Calculated properties

Calculations on hexagonal Au₂PtIr (P-6m2) with DFT-PBE yield an electronic density of states near the Fermi level (within about 0.2 eV) of 1.256 states/eV per atom and an avg. Fermi velocity v_F of 3.065 10⁵ m/s.
Calculations on fcc Ir (Fm-3m) with DFT-PBE yield an electronic density of states near the Fermi level (within about 0.2 eV) of 0.950 states/eV per atom, an avg. Fermi velocity v_F of 7.653 10⁵ m/s, a G_VRH of 221.2 GPa, a Hill-averaged Young's modulus of 547.9 GPa, a single-crystal elastic constant C11 of 585.5 GPa and a single-crystal elastic constant C12 of 230.7 GPa. Experiment gives Ir (Fm-3m) a shear modulus of 214 GPa, a Young's modulus of 517 GPa (polycrystal, annealed), a C11 of 580 GPa (single crystal, 300 K) and a C12 of 242 GPa (single crystal, 300 K).
With DFT-PBEsol, we obtain for a sheet of VSSe an electronic density of states near the Fermi level (within about 0.2 eV) of 0.663 states/eV per atom, a spin polarization near the Fermi level of -6.74 % and a largest atomic spin magnetic moment of 0.457 μ_B.
Calculations on orthorhombic Sn₈AuPd (C222) (under biaxial strain of -2.25% in the (001) plane) with rSCAN yield an electronic density of states near the Fermi level (within about 0.2 eV) of 0.349 states/eV per atom.
With DFT (LDA), we obtain for hexagonal MoPtS₄ (P-6m2) an electronic density of states near the Fermi level (within about 0.2 eV) of 0.537 states/eV per atom.
Calculations on tetragonal Ni₃Co₄Mn (P-4m2) with DFT (LDA) yield an electronic density of states near the Fermi level (within about 0.2 eV) of 1.137 states/eV per atom, a spin polarization near the Fermi level of -18.31 % and a largest atomic spin magnetic moment of 2.760 μ_B.
With DFT (r2SCAN), we obtain for a freestanding sheet of tantalum disulfide (ε_biax = +1% in plane) an electronic density of states near the Fermi level (within about 0.2 eV) of 0.753 states/eV per atom, a strain-induced change in total energy of 3.429 meV atom⁻¹ and an avg. in-plane σ_2D (tension > 0) of 1.640 N/m.
With DFT (r2SCAN), we obtain for hexagonal AlW (P-6m2) an electronic density of states near the Fermi level (within about 0.2 eV) of 0.556 states/eV per atom and an avg. Fermi velocity v_F of 6.708 10⁵ m/s.
Calculations on tetragonal NbTaP₈ (P4/mmm) with DFT-PBEsol yield an electronic density of states near the Fermi level (within about 0.2 eV) of 0.342 states/eV per atom.
Calculations on rhombohedral Al₂Ni₄NbTi (R-3m) (lattice fixed to that of TiNbRu₄Al₂) with DFT-PBE yield an electronic density of states near the Fermi level (within about 0.2 eV) of 0.906 states/eV per atom.
With rev-vdW-DF2, we obtain for GePbCSn (P3m1) (at 2 GPa) an electronic density of states near the Fermi level (within about 0.2 eV) of 0.299 states/eV per atom.
With DFT-PBEsol, we obtain for orthorhombic Ru₂SrBaO₆ (Imm2) (external pressure of 5 GPa) an electronic density of states near the Fermi level (within about 0.2 eV) of 0.497 states/eV per atom, a spin polarization near the Fermi level of -6.21 % and a largest atomic spin magnetic moment of 0.873 μ_B.
With DFT-PBEsol, we obtain for rhombohedral VKSe₂ (R3m) an electronic density of states near the Fermi level (within about 0.2 eV) of 1.067 states/eV per atom, an avg. Fermi velocity v_F of 0.947 10⁵ m/s, a spin polarization near the Fermi level of 100 % and a largest atomic spin magnetic moment of 1.935 μ_B.
With DFT-PBE, we obtain for trigonal MoTiS₃Se (P3m1) (-1.5% strain along [11-20], no Poisson relaxation) an electronic density of states near the Fermi level (within about 0.2 eV) of 0.211 states/eV per atom.
With DFT-PBEsol, we obtain for a freestanding sheet of MoReS₄ (lattice fixed to that of ReMoSe₄) an electronic density of states near the Fermi level (within about 0.2 eV) of 0.514 states/eV per atom, a spin polarization near the Fermi level of 4.12 % and a largest atomic spin magnetic moment of 0.168 μ_B.
Calculations on orthorhombic Mo₄TaTi (Amm2) (+2.4% uniaxial strain parallel to [001]) with rVV10 yield an electronic density of states near the Fermi level (within about 0.2 eV) of 0.664 states/eV per atom.